Computed values

Crystal	Symmetry	System	lab value	Method	Remark	Volume [Å³/atom]
cubic perovskite potassium trifluoronickelate	-	+1.6% biaxial strain in the (001) plane	-	RPBE	doubtful	14.2
monoclinic ordered Ge0.5Si4.5C	Pm, #6	-1% uniaxial strain along [100]	-	PBEsol	-	16.2
Ge5SiN8	R-3m	-1.2% uniaxial strain along [1-100]	-	LDA	-	9.3
rock-salt SrO	Fm-3m	at 2 GPa	SrO (Fm-3m) at ambient pressure: volume 14.99 Å³/atom (diffraction)	rigid-ion Morse (force field)	-	16.6
trigonal TiSiC2	P3m1, #156	-	-	LDA	-	11.4
trigonal InAgB2C2	P-3m1, #164	at 3 GPa	-	PBE	-	11.3
C14 Mg2Ca	-	-	volume 28.74 Å³/atom (293 K, diffraction)	revPBE	-	29.0
orthorhombic AuCa2SbS4	Pmmm, #47	at 1.5 GPa	-	PET-OMat-S (machine-learned potential)	-	21.9
rock-salt SiC	Fm-3m	-	SiC (R3m): volume 10.36 Å³/atom (diffraction)	r²SCAN+D3(BJ)	-	8.1
orthorhombic SnHfO4	Cmmm, #65	-0.5% uniaxial strain along [010]	-	LDA	-	12.1
rutile manganese difluoride	P42/mnm, #136	-	volume 13.10 Å³/atom (diffraction)	SevenNet-l3i5 (machine-learned potential)	-	13.8
monoclinic NbTaO5	Pm, #6	-	-	PBEsol	-	13.8
cubic AlNaCs2Cl6	Fm-3m, #225	-	-	SevenNet-l3i5 (machine-learned potential)	-	28.6
tetragonal Ru2SnPb3O9	P4/mmm, #123	-	-	PBEsol	-	12.7
SiS2-type beryllium dibromide	-	-	volume 26.77 Å³/atom (diffraction)	PET-OMAD-S+D3(BJ) (machine-learned potential)	-	24.4
orthorhombic Ga2LiNaSe4	C2221, #20	+1% uniaxial strain along [010]	-	PBEsol	-	25.6